rigid-ion Morse (force field) run on Sr₂ZrTiO₆ [#38] (remark: doubtful) finished: volume = 13.3 Å³/atom
PBEsol run on Nb₂CGa MAX phase finished: energy of formation = -0.62 eV/atom
PBE+D2 run on LiAgCuTe₂ [#12] finished: density of states within about 0.2 eV of the Fermi level = 0.362 states/eV per atom
PBEsol run on wurtzite InP [P63mc] finished: calculated band gap = 0.66 eV; vs experimental value: InP (P63mc): band gap = 1.42 eV (nanostructure, 300 K, photoluminescence)
SevenNet-l3i5 (machine-learned potential) run on RhAuCu₂Zn₄ [#47] finished: bulk modulus = 130 GPa
PBEsol run on MoNb7N8 [P2/m] finished: density of states within about 0.4 eV of the Fermi level = 0.489 states/eV per atom
WC run on NaHg₂ [#227], in the NaAg₂ lattice (remark: doubtful) finished: density of states within about 0.2 eV of the Fermi level = 0.299 states/eV per atom
LDA run on Cs₂NaAlF₆ [#225], in the Cs₂NaFeF₆ lattice finished: bulk modulus = 44 GPa